Computed values

Task: estimate the r²SCAN+U+rVV10 result for monoclinic WCrF₇ in C2/c.
Answer: calculated density 4.73 g/cm³ and energy relative to the most stable decomposition products 58 meV atom⁻¹

Q: What does r2SCAN give for orthorhombic GaAu₃BaS₄ in C222₁?
A: The calculated density is 6.74 g/cm³, the energy relative to the most stable decomposition products is 54 meV atom⁻¹ and the cohesion energy is 3.83 eV/atom.

Q: What does r²SCAN+rVV10 give for trigonal Ba₃Ti₃O₁₂B₂ in P31m (treated as non-magnetic)?
A: The cell volume per atom is 12.7 Å^3/atom.
When Ba3Ti3O12B2 (P-62m) is measured, the volume is 13.03 Å³/atom (diffraction).

Task: estimate the r²SCAN+U+rVV10 result for monoclinic ZrNiF₇ in P2₁.
Answer: calculated E_g (direct) 1.52 eV

Q: What does HSE06 fit to orders give for Ba3Mn2As2Te2 in I4/mmm (transition: Néel)?
A: The mean-field T_N from exchange constants fitted to magnetic orderings in HSE06 is 1110 K, the HSE06 Weiss constant from a fit to ordered spin states is -1986 K, the spin-wave bandwidth (HSE06, total-energy mapping) is 112 meV and the spin-wave velocity v_sw from exchange constants fitted to magnetic orders in HSE06 is 31.7 km s⁻¹.

Task: estimate the r2SCAN result for Na2OsF7 in C2/m.
Answer: maximum local moment m_max 1.40 Bohr magnetons, volume magnetization μ_0M 0.00 T and ferromagnetic stabilization energy relative to the lowest competing magnetic order -1 meV per magnetic atom

Q: What does PET-MAD, harmonic, on a structure that the potential relaxed and DFT didn't give for monoclinic Nb₃Li₂O₃ in Cm?
A: The lowest zone-center optical phonon frequency (MLIP, imaginary shown as negative) is 5 cm^-1, the ω_max(Γ) (MLIP, no LO-TO splitting) is 728 cm^-1, the minimum phonon frequency over cell-doubling q-points with a machine-learned interatomic potential (negative values denote imaginary frequencies) is 2 cm^-1, the largest imaginary phonon frequency from a machine-learning potential (given as negative, 0 if none) is 0 cm^-1, the upper limit of the phonon spectrum predicted by an ML potential is 847 cm^-1 and the ⟨ω_ph⟩ (ML potential) is 329 cm^-1.

Q: What does r2SCAN give for rhombohedral Rh₃Te₈ in R-3?
A: The calculated density is 8.02 g/cm³, the energy relative to the most stable decomposition products is -10 meV atom⁻¹, the cohesion energy is 3.53 eV/atom and the density of states at the Fermi energy is 0.29 per eV per atom.

Q: What does r²SCAN+rVV10 give for monoclinic WZrO₅ in P2₁/c?
A: The calculated density is 6.62 g/cm³, the energy relative to the most stable decomposition products is 18 meV atom⁻¹ and the cohesion energy is 7.03 eV/atom.

Task: estimate the r2SCAN result for orthorhombic InPdF₅ in C222₁.
Answer: maximum local moment m_max 1.39 Bohr magnetons, volume magnetization μ_0M 0.00 T and ferromagnetic stabilization energy relative to the lowest competing magnetic order -43 meV per magnetic atom

Q: What does r2SCAN give for monoclinic BeB₂O₄ in Pc (gap: HSE06, wavelength: 589, thickness: 500)?
A: The calculated Kane energy E_P of the lowest direct interband transition is 0.02 eV.

Task: estimate the r2SCAN result for α-quartz SiO2 in P3221.
Answer: shear modulus 44 GPa and tensile modulus 96 GPa
As measured, it has a shear modulus of 45 GPa (quartz) and a Young's modulus of 95.6 GPa (single crystal, Hill average of measured single-crystal constants).

Task: estimate the r²SCAN+rVV10 result for monoclinic Ta₂ZrO₇ in Cm.
Answer: cell volume per atom 14.1 Å^3/atom

Task: estimate the r2SCAN result for monoclinic Ta₄Si in P2/c.
Answer: cell volume per atom 17.2 Å^3/atom

Q: What does r2SCAN give for tetragonal AlGa₄Co in I4/mcm?
A: The net magnetization is 0.00 μB per atom.

Task: estimate the PET-MAD, harmonic, on a structure that the potential relaxed and DFT didn't result for tetragonal AgIr in P4/nmm.
Answer: lowest zone-center optical phonon frequency (MLIP, imaginary shown as negative) 4 cm^-1, ω_max(Γ) (MLIP, no LO-TO splitting) 192 cm^-1, minimum phonon frequency over cell-doubling q-points with a machine-learned interatomic potential (negative values denote imaginary frequencies) 1 cm^-1, largest imaginary phonon frequency from a machine-learning potential (given as negative, 0 if none) 0 cm^-1, upper limit of the phonon spectrum predicted by an ML potential 195 cm^-1 and ⟨ω_ph⟩ (ML potential) 115 cm^-1